HSE06 predicts that InAlP2 (P-4m2, tetragonal) has a calculated maximum bandgap in the neighbourhood of the Fermi energy of 2.155 eV and a calculated energy gap between occupied and unoccupied states of 2.155 eV. In experiments on Al0.5In0.5P (alloy, F-43m), the smallest direct gap is 2.69 eV (film, 5 K).
PBE gives SnGeSb2TeSe4 (Cm, monoclinic) a volumetric mass density of 5.479 g/cm3, an average distance from each atom to its closest neighbor of 2.709 angstrom, a lattice parameter a of 13.30 angstrom, a lattice parameter b of 5.965 angstrom, a c-axis lattice parameter of 9.385 angstrom and a lattice parameter β (conventional cell) of 134.4 degrees.